DFT results

formula, space group, system, method, volume [Å³ per atom], expt.
Ge1 Si5, "C2/m, monoclinic", "ε_[010] = -2%, uniaxial", PBEsol, 20.3, -
Ba2 Hf4 O12 Pb1 Sr1, "I4/mmm, tetragonal", -, PET-OMat-S (machine-learned potential), 14.5, -
Pb3 Se5 Sn2, "C2/m, monoclinic", -, PBEsol, 27.5, -
cubic perovskite ScLaO3, -, -, PBEsol, 13.1, ScLaO3 (Pnma): volume 13.31 Å³/atom (diffraction)
4H-SiC, "P6_3mc, hexagonal", external pressure of 4 GPa, PBE, 10.3, SiC (R3m) at ambient pressure: volume 10.35 Å³/atom (diffraction)
C1 Ge5 Si3 Sn3, "P3m1, trigonal", -, PET-OMat-S (machine-learned potential), 23.5, -
Al3 O6 Sc1, "R-3, rhombohedral", -, rigid-ion Morse (force field), 9.2, -
Hf1 Ru2 W1, "Pmmm, orthorhombic", -, SevenNet-l3i5 (machine-learned potential), 16.3, -
Hf1 S8 Sn2 Zr1, "C2/m, monoclinic", -, PBE, 24.2, -
Ge1 Si3 Ta1 Ti1, "C2, monoclinic", -, PBE, 15.0, -
Pb4 Sn3 Te7, "C2/m, monoclinic", -, MACE-MPA-0 (machine-learned potential), 34.3, -
CsI, Fm-3m, +3% biaxial strain in the (001) plane, LAK, 61.6, unstrained CsI (Pm-3m): volume 47.62 Å³/atom (diffraction)